Experimentally, BeO (P63mc) has a thermal conductivity of 370 W/(m K) (bromellite, in the basal plane) and a thermal conductivity of 260 W/(m K) (beryllia, 298 K).
Task: estimate the HSE result for wurtzite BeO (space group P6$_3$mc, hexagonal).
Answer: lattice thermal conductivity along a at 300 K by the Boltzmann equation in HSE06 390.34 W/(m K), lattice thermal conductivity along b at 300 K by the Boltzmann equation in HSE06 390.34 W/(m K), lattice thermal conductivity along c at 300 K by the Boltzmann equation in HSE06 386.10 W/(m K), free path beyond which half of the heat is carried at 300 K by the Boltzmann equation in HSE06 104.7 nm, mean lattice thermal conductivity with one isotope of each element at 300 K by the Boltzmann equation in HSE06 396.16 W/(m K) and share of the heat-carrying phonons' scattering that is by four-phonon collisions at 300 K by the Boltzmann equation in HSE06 5.0 %

Task: estimate the HSE result for Ga$_2$O$_7$Pt$_2$ (space group P2/m, monoclinic).
Answer: lattice thermal conductivity along a at 300 K by the Boltzmann equation in HSE06 7.82 W/(m K), lattice thermal conductivity along b at 300 K by the Boltzmann equation in HSE06 22.76 W/(m K), lattice thermal conductivity along c at 300 K by the Boltzmann equation in HSE06 7.44 W/(m K), free path beyond which half of the heat is carried at 300 K by the Boltzmann equation in HSE06 54.9 nm, mean lattice thermal conductivity with one isotope of each element at 300 K by the Boltzmann equation in HSE06 12.73 W/(m K) and share of the heat-carrying phonons' scattering that is by four-phonon collisions at 300 K by the Boltzmann equation in HSE06 4.8 %

In the lab, Cu3Nb2O8 (P-1) shows a thermal conductivity of 6.1 W/(m K) (polycrystal, 95% dense, 295 K, xenon flash).
Q: What does HSE give for Cu$_3$Nb$_2$O$_8$ (space group P$\bar{1}$, triclinic) (remark: without scattering by spins)?
A: The lattice thermal conductivity along a at 300 K by the Boltzmann equation in HSE06 is 7.97 W/(m K), the lattice thermal conductivity along b at 300 K by the Boltzmann equation in HSE06 is 7.66 W/(m K), the lattice thermal conductivity along c at 300 K by the Boltzmann equation in HSE06 is 4.83 W/(m K), the mean lattice thermal conductivity with one isotope of each element at 300 K by the Boltzmann equation in HSE06 is 6.62 W/(m K) and the lattice thermal conductivity in its best direction at 300 K by the Boltzmann equation in HSE06 is 8.96 W/(m K).

Task: estimate the HSE result for Tl2Sr2O5 (space group Cmc21).
Answer: lattice thermal conductivity along a at 300 K by the Boltzmann equation in HSE06 2.16 W/(m K), lattice thermal conductivity along b at 300 K by the Boltzmann equation in HSE06 1.48 W/(m K), lattice thermal conductivity along c at 300 K by the Boltzmann equation in HSE06 1.36 W/(m K), free path beyond which half of the heat is carried at 300 K by the Boltzmann equation in HSE06 6.6 nm, mean lattice thermal conductivity with one isotope of each element at 300 K by the Boltzmann equation in HSE06 1.67 W/(m K) and share of the heat-carrying phonons' scattering that is by four-phonon collisions at 300 K by the Boltzmann equation in HSE06 24.0 %

As measured, GeO2 (P42/mnm) has a thermal conductivity of 52.9 W/(m K) (film, 1100 nm, along c, 300 K, time-domain thermoreflectance).
Task: estimate the HSE result for rutile GeO$_2$.
Answer: lattice thermal conductivity along a at 300 K by the Boltzmann equation in HSE06 38.28 W/(m K), lattice thermal conductivity along b at 300 K by the Boltzmann equation in HSE06 38.28 W/(m K), lattice thermal conductivity along c at 300 K by the Boltzmann equation in HSE06 62.82 W/(m K), free path beyond which half of the heat is carried at 300 K by the Boltzmann equation in HSE06 63.7 nm, mean lattice thermal conductivity with one isotope of each element at 300 K by the Boltzmann equation in HSE06 48.92 W/(m K) and share of the heat-carrying phonons' scattering that is by four-phonon collisions at 300 K by the Boltzmann equation in HSE06 2.5 %

Task: estimate the HSE result for Be$_2$Ge$_5$N$_8$ (space group C2/m, monoclinic).
Answer: lattice thermal conductivity along a at 300 K by the Boltzmann equation in HSE06 43.85 W/(m K), lattice thermal conductivity along b at 300 K by the Boltzmann equation in HSE06 57.26 W/(m K), lattice thermal conductivity along c at 300 K by the Boltzmann equation in HSE06 64.68 W/(m K), free path beyond which half of the heat is carried at 300 K by the Boltzmann equation in HSE06 337.4 nm, mean lattice thermal conductivity with one isotope of each element at 300 K by the Boltzmann equation in HSE06 62.54 W/(m K) and share of the heat-carrying phonons' scattering that is by four-phonon collisions at 300 K by the Boltzmann equation in HSE06 1.4 %

Task: estimate the HSE result for As$_2$BaCo$_2$O$_8$ (space group R$\bar{3}$, rhombohedral) (remark: without scattering by spins).
Answer: lattice thermal conductivity along a at 300 K by the Boltzmann equation in HSE06 2.27 W/(m K), lattice thermal conductivity along b at 300 K by the Boltzmann equation in HSE06 2.27 W/(m K), lattice thermal conductivity along c at 300 K by the Boltzmann equation in HSE06 1.04 W/(m K), mean lattice thermal conductivity with one isotope of each element at 300 K by the Boltzmann equation in HSE06 1.86 W/(m K) and lattice thermal conductivity in its best direction at 300 K by the Boltzmann equation in HSE06 2.27 W/(m K)

Task: estimate the HSE result for AlAs$_2$Ge$_2$LiSi$_5$ (space group C2/m, monoclinic).
Answer: lattice thermal conductivity along a at 300 K by the Boltzmann equation in HSE06 3.57 W/(m K), lattice thermal conductivity along b at 300 K by the Boltzmann equation in HSE06 19.55 W/(m K), lattice thermal conductivity along c at 300 K by the Boltzmann equation in HSE06 18.53 W/(m K), free path beyond which half of the heat is carried at 300 K by the Boltzmann equation in HSE06 89.8 nm, mean lattice thermal conductivity with one isotope of each element at 300 K by the Boltzmann equation in HSE06 14.39 W/(m K) and share of the heat-carrying phonons' scattering that is by four-phonon collisions at 300 K by the Boltzmann equation in HSE06 17.2 %

Q: What does HSE give for AlAs$_4$GaHgSi (space group Pc, monoclinic)?
A: The lattice thermal conductivity along a at 300 K by the Boltzmann equation in HSE06 is 7.31 W/(m K), the lattice thermal conductivity along b at 300 K by the Boltzmann equation in HSE06 is 6.17 W/(m K), the lattice thermal conductivity along c at 300 K by the Boltzmann equation in HSE06 is 5.57 W/(m K), the free path beyond which half of the heat is carried at 300 K by the Boltzmann equation in HSE06 is 360.9 nm, the mean lattice thermal conductivity with one isotope of each element at 300 K by the Boltzmann equation in HSE06 is 6.39 W/(m K) and the share of the heat-carrying phonons' scattering that is by four-phonon collisions at 300 K by the Boltzmann equation in HSE06 is 14.6 %.

In the lab, FeO (Fm-3m) shows a thermal conductivity of 2.3 W/(m K) (polycrystal, 298 K, laser flash). In the lab, FeO (wustite, Fm-3m) shows a thermal conductivity of 10 W/(m K) (296 K).
Q: What does HSE give for FeO (space group C2/c, monoclinic) (remark: without scattering by spins)?
A: The lattice thermal conductivity along a at 300 K by the Boltzmann equation in HSE06 is 8.09 W/(m K), the lattice thermal conductivity along b at 300 K by the Boltzmann equation in HSE06 is 8.96 W/(m K), the lattice thermal conductivity along c at 300 K by the Boltzmann equation in HSE06 is 6.37 W/(m K), the mean lattice thermal conductivity with one isotope of each element at 300 K by the Boltzmann equation in HSE06 is 8.17 W/(m K) and the lattice thermal conductivity in its best direction at 300 K by the Boltzmann equation in HSE06 is 9.40 W/(m K).

Task: estimate the HSE result for Zn2SnGeP4 (space group I-4).
Answer: lattice thermal conductivity along a at 300 K by the Boltzmann equation in HSE06 32.84 W/(m K), lattice thermal conductivity along b at 300 K by the Boltzmann equation in HSE06 32.84 W/(m K), lattice thermal conductivity along c at 300 K by the Boltzmann equation in HSE06 32.75 W/(m K), free path beyond which half of the heat is carried at 300 K by the Boltzmann equation in HSE06 456.1 nm, mean lattice thermal conductivity with one isotope of each element at 300 K by the Boltzmann equation in HSE06 35.52 W/(m K) and share of the heat-carrying phonons' scattering that is by four-phonon collisions in HSE06 at 300 K 10 %

Task: estimate the HSE result for ZnAlON (space group Pna21).
Answer: lattice thermal conductivity along a at 300 K by the Boltzmann equation in HSE06 15.03 W/(m K), lattice thermal conductivity along b at 300 K by the Boltzmann equation in HSE06 15.72 W/(m K), lattice thermal conductivity along c at 300 K by the Boltzmann equation in HSE06 19.76 W/(m K), free path beyond which half of the heat is carried at 300 K by the Boltzmann equation in HSE06 206.3 nm, mean lattice thermal conductivity with one isotope of each element at 300 K by the Boltzmann equation in HSE06 17.15 W/(m K) and share of the heat-carrying phonons' scattering that is by four-phonon collisions at 300 K by the Boltzmann equation in HSE06 7.6 %

Task: estimate the HSE result for AlF$_6$Ga (space group Imma, orthorhombic).
Answer: lattice thermal conductivity along a at 300 K by the Boltzmann equation in HSE06 8.88 W/(m K), lattice thermal conductivity along b at 300 K by the Boltzmann equation in HSE06 9.31 W/(m K), lattice thermal conductivity along c at 300 K by the Boltzmann equation in HSE06 8.09 W/(m K), free path beyond which half of the heat is carried at 300 K by the Boltzmann equation in HSE06 35.0 nm, mean lattice thermal conductivity with one isotope of each element at 300 K by the Boltzmann equation in HSE06 8.79 W/(m K) and share of the heat-carrying phonons' scattering that is by four-phonon collisions at 300 K by the Boltzmann equation in HSE06 6.2 %

Task: estimate the HSE result for B$_2$GeO$_5$ (space group P2$_1$, monoclinic).
Answer: lattice thermal conductivity along a at 300 K by the Boltzmann equation in HSE06 12.64 W/(m K), lattice thermal conductivity along b at 300 K by the Boltzmann equation in HSE06 11.53 W/(m K), lattice thermal conductivity along c at 300 K by the Boltzmann equation in HSE06 18.59 W/(m K), free path beyond which half of the heat is carried at 300 K by the Boltzmann equation in HSE06 67.5 nm, mean lattice thermal conductivity with one isotope of each element at 300 K by the Boltzmann equation in HSE06 15.03 W/(m K) and share of the heat-carrying phonons' scattering that is by four-phonon collisions at 300 K by the Boltzmann equation in HSE06 11.5 %

Task: estimate the HSE result for Nb$_3$O$_6$Y (space group P6$_3$/mcm, hexagonal).
Answer: lattice thermal conductivity along a at 300 K by the Boltzmann equation in HSE06 37.64 W/(m K), lattice thermal conductivity along b at 300 K by the Boltzmann equation in HSE06 37.64 W/(m K), lattice thermal conductivity along c at 300 K by the Boltzmann equation in HSE06 12.09 W/(m K), free path beyond which half of the heat is carried at 300 K by the Boltzmann equation in HSE06 50.7 nm, mean lattice thermal conductivity with one isotope of each element at 300 K by the Boltzmann equation in HSE06 29.17 W/(m K) and share of the heat-carrying phonons' scattering that is by four-phonon collisions at 300 K by the Boltzmann equation in HSE06 3.3 %

When Ga2O3 (C2/m) is measured, the thermal conductivity is 21 W/(m K) (β).
Task: estimate the HSE result for monoclinic Ga$_2$O$_3$.
Answer: lattice thermal conductivity along a at 300 K by the Boltzmann equation in HSE06 12.63 W/(m K), lattice thermal conductivity along b at 300 K by the Boltzmann equation in HSE06 20.82 W/(m K), lattice thermal conductivity along c at 300 K by the Boltzmann equation in HSE06 15.71 W/(m K), free path beyond which half of the heat is carried at 300 K by the Boltzmann equation in HSE06 67.6 nm, mean lattice thermal conductivity with one isotope of each element at 300 K by the Boltzmann equation in HSE06 16.60 W/(m K) and share of the heat-carrying phonons' scattering that is by four-phonon collisions at 300 K by the Boltzmann equation in HSE06 5.1 %

Task: estimate the HSE result for MgGeN2 (space group P41212).
Answer: lattice thermal conductivity along a at 300 K by the Boltzmann equation in HSE06 47.61 W/(m K), lattice thermal conductivity along b at 300 K by the Boltzmann equation in HSE06 47.61 W/(m K), lattice thermal conductivity along c at 300 K by the Boltzmann equation in HSE06 55.28 W/(m K), free path beyond which half of the heat is carried at 300 K by the Boltzmann equation in HSE06 219.9 nm, mean lattice thermal conductivity with one isotope of each element at 300 K by the Boltzmann equation in HSE06 54.23 W/(m K) and share of the heat-carrying phonons' scattering that is by four-phonon collisions at 300 K by the Boltzmann equation in HSE06 2.2 %

Q: What does HSE give for Cu$_2$S$_3$SeSnZn (space group P1, triclinic)?
A: The lattice thermal conductivity along a at 300 K by the Boltzmann equation in HSE06 is 7.09 W/(m K), the lattice thermal conductivity along b at 300 K by the Boltzmann equation in HSE06 is 6.58 W/(m K), the lattice thermal conductivity along c at 300 K by the Boltzmann equation in HSE06 is 7.46 W/(m K), the free path beyond which half of the heat is carried at 300 K by the Boltzmann equation in HSE06 is 229.0 nm, the mean lattice thermal conductivity with one isotope of each element at 300 K by the Boltzmann equation in HSE06 is 7.16 W/(m K) and the share of the heat-carrying phonons' scattering that is by four-phonon collisions at 300 K by the Boltzmann equation in HSE06 is 15.3 %.

Task: estimate the HSE result for V2O3F (space group Cmcm) (remark: without scattering by spins).
Answer: lattice thermal conductivity along a at 300 K by the Boltzmann equation in HSE06 21.57 W/(m K), lattice thermal conductivity along b at 300 K by the Boltzmann equation in HSE06 12.31 W/(m K), lattice thermal conductivity along c at 300 K by the Boltzmann equation in HSE06 24.50 W/(m K), mean lattice thermal conductivity with one isotope of each element at 300 K by the Boltzmann equation in HSE06 19.47 W/(m K) and lattice thermal conductivity in its best direction at 300 K by the Boltzmann equation in HSE06 24.50 W/(m K)

Task: estimate the HSE result for CaLiN (space group Pnma, orthorhombic).
Answer: lattice thermal conductivity along a at 300 K by the Boltzmann equation in HSE06 8.41 W/(m K), lattice thermal conductivity along b at 300 K by the Boltzmann equation in HSE06 12.24 W/(m K), lattice thermal conductivity along c at 300 K by the Boltzmann equation in HSE06 6.84 W/(m K), free path beyond which half of the heat is carried at 300 K by the Boltzmann equation in HSE06 25.1 nm, mean lattice thermal conductivity with one isotope of each element at 300 K by the Boltzmann equation in HSE06 9.33 W/(m K) and share of the heat-carrying phonons' scattering that is by four-phonon collisions at 300 K by the Boltzmann equation in HSE06 3.6 %

Task: estimate the HSE result for Al$_2$Ge$_2$O$_7$ (space group P$\bar{1}$, triclinic).
Answer: lattice thermal conductivity along a at 300 K by the Boltzmann equation in HSE06 14.18 W/(m K), lattice thermal conductivity along b at 300 K by the Boltzmann equation in HSE06 12.96 W/(m K), lattice thermal conductivity along c at 300 K by the Boltzmann equation in HSE06 12.35 W/(m K), free path beyond which half of the heat is carried at 300 K by the Boltzmann equation in HSE06 57.1 nm, mean lattice thermal conductivity with one isotope of each element at 300 K by the Boltzmann equation in HSE06 13.67 W/(m K) and share of the heat-carrying phonons' scattering that is by four-phonon collisions at 300 K by the Boltzmann equation in HSE06 2.5 %

Task: estimate the HSE result for CaTi2O4 (space group Cmcm) (remark: without scattering by spins).
Answer: lattice thermal conductivity along a at 300 K by the Boltzmann equation in HSE06 13.47 W/(m K), lattice thermal conductivity along b at 300 K by the Boltzmann equation in HSE06 10.96 W/(m K), lattice thermal conductivity along c at 300 K by the Boltzmann equation in HSE06 10.62 W/(m K), mean lattice thermal conductivity with one isotope of each element at 300 K by the Boltzmann equation in HSE06 11.81 W/(m K) and lattice thermal conductivity in its best direction at 300 K by the Boltzmann equation in HSE06 13.47 W/(m K)

Task: estimate the HSE result for Ca$_2$O$_8$Sn$_3$ (space group C2/m, monoclinic).
Answer: lattice thermal conductivity along a at 300 K by the Boltzmann equation in HSE06 3.83 W/(m K), lattice thermal conductivity along b at 300 K by the Boltzmann equation in HSE06 16.40 W/(m K), lattice thermal conductivity along c at 300 K by the Boltzmann equation in HSE06 6.09 W/(m K), free path beyond which half of the heat is carried at 300 K by the Boltzmann equation in HSE06 24.2 nm, mean lattice thermal conductivity with one isotope of each element at 300 K by the Boltzmann equation in HSE06 8.73 W/(m K) and share of the heat-carrying phonons' scattering that is by four-phonon collisions at 300 K by the Boltzmann equation in HSE06 8.2 %

Task: estimate the HSE result for MgBeSe2 (space group I-42d).
Answer: lattice thermal conductivity along a at 300 K by the Boltzmann equation in HSE06 20.08 W/(m K), lattice thermal conductivity along b at 300 K by the Boltzmann equation in HSE06 20.08 W/(m K), lattice thermal conductivity along c at 300 K by the Boltzmann equation in HSE06 17.30 W/(m K), free path beyond which half of the heat is carried at 300 K by the Boltzmann equation in HSE06 123.1 nm, mean lattice thermal conductivity with one isotope of each element at 300 K by the Boltzmann equation in HSE06 21.10 W/(m K) and share of the heat-carrying phonons' scattering that is by four-phonon collisions at 300 K by the Boltzmann equation in HSE06 7.4 %